Computed values

C$_{5}$H$_{3}$Cl$_{2}$HgI$_{2}$Bi (C2/c, monoclinic) by r2SCAN+D3(BJ) => theoretical electronic band gap 1.83 eV
Al$_{10}$Co$_{2}$NbTaTi$_{2}$ (I4/mmm, tetragonal) by r2SCAN meta-GGA => electronic density of states near the Fermi level (within about 0.4 eV) 0.677 states/eV per atom, polycrystalline shear modulus in the Voigt-Reuss-Hill approximation 89.13 GPa, aggregate Young's modulus Y (VRH) 220.4 GPa, C$_{11}$ 318.2 GPa, C$_{12}$ 32.06 GPa, C$_{13}$ 76.87 GPa
TiCo7 (P-6m2) by r2SCAN+rVV10 (remark: doubtful) => theoretical electronic band gap 0.00 eV
P (P42/mnm) by PBEsol+D3 => V/N 15.4 Å3/atom [expt.: P (Cmce): volume = 19.03 Å³/atom (293 K, diffraction)]
Ru$_{2}$As$_{3}$P (Pm, monoclinic), -2.4% biaxial strain in the (001) plane by r2SCAN meta-GGA => ΔE vs. the undeformed cell 25.03 meV atom⁻¹, mean biaxial stress (tension positive) -10.54 GPa
niobium disulfide (P6$_{3}$/mmc, hexagonal) by GFN1-xTB (tight binding) (remark: doubtful: it relaxed to a cell whose proportions differ from the given one's by over 8%) => V/N 15.5 Å3/atom
Al$_{4}$CoRh$_{2}$ (P4/mmm, tetragonal) by HSE06 hybrid DFT => C$_{33}$ 296.6 GPa, C$_{44}$ 83.97 GPa, Poisson's ratio ν$_{H}$ in the Hill approximation 0.295, longitudinal sound velocity v$_{l}$ (polycrystalline) 6.658 km/s, polycrystalline transverse sound velocity 3.592 km/s, θ$_{D}$ from elastic constants 496.0 K
Ti2Cr3 (I4/mmm) by r2SCAN meta-GGA => ΔH$_{f}$ 0.23 eV per atom
WNiSb$_{2}$ (P6$_{3}$/mmc, hexagonal) by HSE06 hybrid DFT => electronic density of states near the Fermi level (within about 0.2 eV) 0.267 states/eV per atom, polycrystalline shear modulus in the Voigt-Reuss-Hill approximation 73.31 GPa, aggregate Young's modulus Y (VRH) 188.7 GPa, C$_{11}$ 207.2 GPa, C$_{12}$ 100.8 GPa, C$_{13}$ 121.3 GPa
Ca2N2S (C2/c), at 4 GPa by DFT (PBEsol) => theoretical electronic band gap 0.00 eV
HfS2 (R-3m), on the lattice of MoS2 by DFT-LDA => electronic density of states near the Fermi level (within about 0.2 eV) 0.257 states/eV per atom, ⟨v$_{F}$⟩ 5.859 10⁵ m/s
hexagonal tungsten trioxide (P6/mmm, hexagonal), +2% biaxial strain in the (11-20) plane, other dimensions held by HSE06 hybrid DFT => electron effective mass m* 0.28 m_0 [expt.: unstrained WO3 (P21/c): electron mass = 0.9 m_e (298 K, approximate value)]